HSE gives CsRbTl<sub>2</sub>F<sub>4</sub> (cesium rubidium thallium fluoride) [I4/mmm, tetragonal] a calculated E<sub>g</sub> of 3.71 eV.

r²SCAN predicts that Sr<sub>3</sub>PCl<sub>3</sub> [Pm-3m, cubic] has a calculated E<sub>g</sub> of 1.98 eV.

r²SCAN+U predicts that KMn(CO<sub>3</sub>)F [P-6c2, hexagonal] has a calculated minimum direct energy gap of 4.30 eV.

r²SCAN gives Mo3S4 [Cm] a V/N of 18.3 Å³ per atom. Experiment gives Mo3S4 (R-3) a volume of 18.99 Å³/atom (diffraction).